Mo2ScCsO8 in P-3m1, vanadium dopant on a Mo site, 1 out of 6
functional: HSE
remark: doubtful: the cell's symmetry or starting geometry may have kept it from a lower structure
calculated largest energy gap near the Fermi level: 3.662 eV
calculated energy gap between occupied and unoccupied states: 1.341 eV

Lu2Si2O7 in P2_1/m
functional: HISS
calculated largest energy gap near the Fermi level: 7.913 eV
calculated energy gap between occupied and unoccupied states: 7.913 eV
measured: Lu2Si2O7 (C2/m): optical gap 7.15 eV (10 K, exciton peak in synchrotron VUV luminescence excitation)